Q: What does PBEsol give for the TaBaS₃(101̄0) surface (P6₃/mmc) (17.6 Å thick)?
A: The electron work function is 3.10 eV.

Q: What does LDA give for the AlNi(112̄0) surface (R3̄m) (6.8 Å thick)?
A: The electron work function is 4.40 eV.
Experiment gives AlNi (CsCl structure (B2), Pm-3m) a work function of 4.81 eV ((110) face, photoemission low-energy cutoff).

Q: What does PBE give for the (110) surface of Mn (Fm-3m) (5.0 Å film) (remark: doubtful)?
A: The electron work function is 4.40 eV.
In experiments on Mn (I-43m), the work function is 4.1 eV (photoelectric).

Task: estimate the r²SCAN result for the IrTiSi₂(100) surface (Pmn2₁) (5.9 Å thick).
Answer: electron work function 4.68 eV

Q: What does LDA give for the (010) surface of Nb2AsP (Imm2) (6.9 Å film)?
A: The electron work function is 4.86 eV.

Q: What does PBEsol give for the (001) surface of CaAg (Cmcm) (18.3 Å film)?
A: The electron work function is 3.13 eV.

Task: estimate the LDA result for a sheet of alpha-TiBr₃ (1-layer-thick film).
Answer: electron work function 5.30 eV

Q: What does PBEsol give for a sheet of 1T-PtSe₂ (4L)?
A: The electron work function is 4.85 eV.